1. Sr9In2As6Te3 (C2/m): r²SCAN+rVV10 volume per atom 32 A^3/atom
2. MgCd4O5 (C2/m): hybrid DFT (HSE06) calculated bandgap energy 1.5 eV
3. Rb31BaAcTi7O32 (#1): r²SCANh density 4.08 g/cc, formation energy with respect to competing phases 16 meV atom⁻¹
4. Ba2NiPtO6 (#157): r²SCAN+U net magnetization 0.0 μB/atom
5. Sc2Hf3CN4 (Cmcm): DFT (r2SCAN) bulk elastic modulus 247 GPa
6. Na2SnSe2 (#13), (20-1) surface plane: DFT (r2SCAN) (remark: perhaps lowered by a distortion) surface formation energy 0.1 J m⁻²
7. SmTa26C27 (#164): r²SCAN, Reuss's bound at 300 K r2SCAN Reuss-averaged bulk modulus at 300 K 316.5 GPa
8. Na2MgSiO4 (#7): hybrid DFT (HSE06) volume per atom 13 A^3/atom; vs experiment: volume 12.65 Å³/atom (diffraction)
9. MgW4O12 (#1): r²SCAN+U G-modulus 77 GPa, tensile modulus 186 GPa
10. Ir5Al4Si2 (#164), (0001) surface plane: DFT (r2SCAN) work function Φ 4.8 eV
11. Ac3GeS2 (C2/c), (10-1) surface: DFT (r2SCAN) surface formation energy 0.6 J m⁻²
12. Ta27Fe24Si (R-3m): DFT (r2SCAN) calculated bandgap energy 0.0 eV
13. PrC12Br2 (#12), compare: mixture: BEEF-vdW against the same mixture relaxed again E(compound) − E(competing-phase mixture) in BEEF-vdW 46 meV atom⁻¹
14. Sc2HfTiIr4 (#139): DFT (r2SCAN) formation energy from the elements -1.0 eV/atom
15. Pt2Se3S (P-3m1): r²SCAN+rVV10 formation energy from the elements -0.4 eV/atom
16. Hf3TeS (#129): r²SCAN+D4 formation energy from the elements -1.0 eV/atom